Formula & Space group & System & Method & Remark & Result & observed \\
\hline
BaLa2Se3 & #164 & - & WC & - & DOS near E_F (about ±0.2 eV) 0.490 states/eV per atom & - \\
Pt4AgTiCu4 & #47 & - & DFT-HSE06 & - & DOS near E_F (about ±0.2 eV) 0.308 states/eV per atom & - \\
Hf2Nb5 & R-3m & - & DFT-PBEsol & - & DOS near E_F (about ±0.2 eV) 1.528 states/eV per atom; G_H 33.99 GPa; E_Hill 95.00 GPa; elastic modulus C11 199.2 GPa; elastic modulus C12 141.7 GPa; elastic modulus C13 128.3 GPa & - \\
IrPt & #129 & - & DFT (LDA) & - & DOS near E_F (about ±0.2 eV) 1.081 states/eV per atom; mean carrier speed at the Fermi energy 4.652 10⁵ m/s & - \\
TaCu2Al & #123 & in the TaCo2Al lattice & DFT-r2SCAN & doubtful & DOS near E_F (about ±0.2 eV) 0.432 states/eV per atom & - \\
MnCo2Sn & #225 & +3% biaxial strain parallel to (001) & DFT-r2SCAN & - & DOS near E_F (about ±0.2 eV) 0.534 states/eV per atom; mean carrier speed at the Fermi energy 4.227 10⁵ m/s; spin polarisation near the Fermi level -3.51 %; largest atomic spin magnetic moment 3.526 Bohr magnetons; E(ε) − E(0) 16.95 meV/atom; direction-averaged in-plane stress σ_ip (positive for tension) 6.831 GPa & unstrained MnCo2Sn (L2_1, Fm-3m): ordered moment = 4 μB (for Mn) \\
Heusler NbCo2Al & - & sheared by +3% between the [001] and [110] axes & DFT-PBEsol & - & DOS near E_F (about ±0.2 eV) 0.363 states/eV per atom; mean carrier speed at the Fermi energy 3.038 10⁵ m/s; spin polarisation near the Fermi level 49.06 %; largest atomic spin magnetic moment 1.013 Bohr magnetons; E(ε) − E(0) 4.452 meV/atom; tangential stress 3.699 GPa & unstrained NbCo2Al (Fm-3m): ordered moment = 0.67 μB (for Co) \\
half-Heusler MgPtSb & - & +1% biaxial strain parallel to (110) & WC & - & DOS near E_F (about ±0.2 eV) 0.419 states/eV per atom; mean carrier speed at the Fermi energy 7.740 10⁵ m/s; E(ε) − E(0) 1.978 meV/atom; direction-averaged in-plane stress σ_ip (positive for tension) 1.450 GPa & - \\
Ba2CuO2F2 & #139 & sheared by +3.6% between the [110] and [001] axes & DFT-HSE06 & - & DOS near E_F (about ±0.2 eV) 0.085 states/eV per atom; E(ε) − E(0) 1.682 meV/atom; tangential stress 0.935 GPa & - \\
Sn3TeS2Se3 & P3m1 & - & r2SCAN+rVV10 & - & DOS near E_F (about ±0.2 eV) 0.141 states/eV per atom & - \\
SrZnAgSn2 & #119 & - & PBEsol+D3(BJ) & - & DOS near E_F (about ±0.2 eV) 0.224 states/eV per atom & - \\
Sc3AgAl3Ge2 & #189 & - & DFT-PBEsol & - & DOS near E_F (about ±0.2 eV) 0.554 states/eV per atom; G_H 54.88 GPa; E_Hill 138.7 GPa; elastic modulus C11 155.1 GPa; elastic modulus C12 69.82 GPa; elastic modulus C13 64.81 GPa & - \\
Zr2ZnAl & #139 & - & DFT-r2SCAN & - & DOS near E_F (about ±0.2 eV) 0.723 states/eV per atom; mean carrier speed at the Fermi energy 3.975 10⁵ m/s; direction-averaged ω_p 4.083 eV; in-plane Drude plasma frequency 4.683 eV; directionally averaged resistivity–mean free path product 12.26 10⁻¹⁶ Ω m²; basal-plane ρλ 9.573 10⁻¹⁶ Ω m² & - \\
SrYSi & I4/mmm & on the lattice of SrYGa & DFT (LDA) & - & DOS near E_F (about ±0.2 eV) 0.950 states/eV per atom & - \\
BaSrPtBr & #11 & in the BaSrPtI lattice & DFT-r2SCAN & - & DOS near E_F (about ±0.2 eV) 0.385 states/eV per atom & - \\
Ta5Ru & Cmmm & +4.5% uniaxial strain along [100], other dimensions held & DFT-HSE06 & - & DOS near E_F (about ±0.2 eV) 0.663 states/eV per atom; E(ε) − E(0) 30.13 meV/atom; uniaxial normal stress (compression negative) 12.63 GPa & - \\